| Crystal | Space group | System | Method | Remark | Result | measured |
|---|---|---|---|---|---|---|
| rhombohedral CHgRu3 | R-3m, #166 | - | AM05 | - | net spin moment 0.0 Bohr magnetons per atom | - |
| 4H-germanium | - | (0001)-oriented surface, 6.7 Å thick hydrogen-passivated film | GGA-PBE | - | distance between the slab's top and bottom atomic planes, not counting H 4.042 angstrom; minimum interatomic distance excluding H atoms 2.470 angstrom | - |
| tetragonal HgO6TeW | P-421m, #113 | (100)-oriented surface, 5.3 Å thin film | GGA-PBE | - | electron affinity 4.3 eV | - |
| NiGe (nickel germanide) | - | (100) slab, thickness ≈ 8 Å, Si substituted for the outermost Ge | DFT-LDA | - | electron work function 5.0 eV | - |
| 2H-silicon carbide | - | - | DFT-LDA | - | V/N 10 Å^3/atom | volume 10.34 Å³/atom (diffraction) |
| trigonal ordered Hf0.5Ti0.5N | P3m1, #156 | - | rSCAN | - | DOS near EF (about ±0.4 eV) 0.357 states/eV per atom | - |
| Pb2MoWO8 | I-4 | - | GGA-PBE | - | hole eff. mass (directional harmonic avg.) 1.551 m0; G_Hill 22.94 GPa; polycrystalline Young's modulus (Hill) 61.59 GPa; maximum zone-centre phonon frequency ω_max of the modelled cell 888.3 1/cm; mixing enthalpy with respect to I41/a PbWO4 and I41/a PbMoO4 0.131 meV/atom; Poisson's ratio (Hill) 0.343 | - |
| rhombohedral ordered In0.25Ga0.5Al0.25As | R3m, #160 | neutral native Ga interstitial, 32-atom supercell | PBE+D3(BJ) | - | computed gap between the highest occupied and lowest unoccupied levels 0.000 eV | - |
| trigonal ordered HfS0.5SeTe0.5 | P3m1, #156 | As substitutional on S, 1 of 4 replaced | r2SCAN+rVV10 | - | DOS near EF (about ±0.4 eV) 0.187 states/eV per atom | - |
| monoclinic N5Sc4Y | C2/m, #12 | neutral Sc-site vacancy (site 1 of 2), 30-atom supercell | GGA-PBEsol | doubtful: the moment doesn't fit the electron count, so bands are partly filled on this k-mesh | total spin moment per cell 1.143 μB; maximum local spin moment 0.178 μB | - |
| GeO | - | sheet | DFT-LDA | - | electron effective mass m* 0.56 m0 | - |
| rhombohedral ClSbSn2 | R-3m, #166 | S substitutional on Cl, 1 of 7 replaced | MACE-MPA-0 (machine-learned potential) | - | substitution energy E_sub 0.7 eV | - |
| rutile-type ZrO2 | P42/mnm | (001) surface, 8.2 Å film | GGA-PBEsol | doubtful: it includes the strain energy of another functional's geometry | surface energy per unit area 1.9 J/m^2 | ZrO2 (monoclinic, P21/c): mean surface energy 1.9 J/m² (surface enthalpy, derived from experimental data) |
| Si (silicon) | - | (001)-oriented surface, 13.7 Å thick hydrogen-passivated film | r²SCAN | - | ionization energy 5.1 eV | - |
| BaZnOS | Cmcm | - | GGA-PBEsol | - | unit-cell edge length a 3.922 angstrom; b lattice parameter 12.80 angstrom; length of lattice vector c 6.071 angstrom; volumetric mass density 5.464 g/cm³; mean nearest-neighbour (NN) spacing 2.274 angstrom; closest atom–atom distance 1.978 angstrom | a = 3.962, b = 12.854, c = 6.117 Å (240 K, diffraction, on the paper's own axes) |
| rhombohedral ordered Sr0.5Ca0.5F2 | R-3m, #166 | Ag substitutional on Ca, -1.5% equibiaxial strain in (0001) ∥ cubic {111}, replacing 1 in every 4 | GGA-PBEsol | - | unit-cell edge length a 3.901 angstrom; length of lattice vector c 19.64 angstrom; average distance from the dopant site to its 8 nearest neighbors 2.380 angstrom; relative change in volume per atom 0.493 % | - |
| orthorhombic ordered Ge0.5Si0.5O2 | C2221, #20 | - | HSE06@PBE | - | computed width of the largest electronic gap close to EF 6.309 eV; computed gap between the highest occupied and lowest unoccupied levels 6.309 eV | - |
| HfZrO4 | P-4m2 | La substituting for Hf, 1 in 4 | RPBE | doubtful: the run may have ended in a false, metastable or unconverged electronic or spin state | total spin moment per cell 0.000 μB; maximum local spin moment 0.000 μB | - |
| ε-iron monosilicide | - | (001)-oriented surface, 8.8 Å thin film | LAK | doubtful | electron work function 4.6 eV | - |
| CdZnO2 | P3m1 | - | GGA-PBE | - | ΔEf -1.2 eV atom⁻¹ | - |
| orthorhombic ordered Hf0.5Ti0.5NbO4 | C222, #21 | - | GGA-PBE | - | net spin moment 0.1 Bohr magnetons per atom | - |
| tetragonal ordered Hf0.25Ti0.25Zr0.5O2 | I-42m, #121 | neutral native Hf interstitial, 24-atom host supercell, chemical potentials taken from the elemental phases | RPBE | doubtful: it includes the strain energy of another functional's geometry | E_form 4.1 eV | - |
| trigonal ordered GaSe0.75S0.25 | P3m1, #156 | I substitutional on Se (site 2 of 3), 1 of 12 replaced | PBE+D3(BJ) | - | unit-cell edge length a 3.767 angstrom; length of lattice vector c 15.90 angstrom; average distance from the dopant site to its 3 nearest neighbors 2.784 angstrom; relative change in volume per atom 1.615 % | - |
| trigonal CSi5 | P3m1, #156 | neutral Si-site vacancy (site 5 of 5), 24-atom supercell | GGA-PBEsol | - | largest displacement of a host atom 0.441 angstrom | - |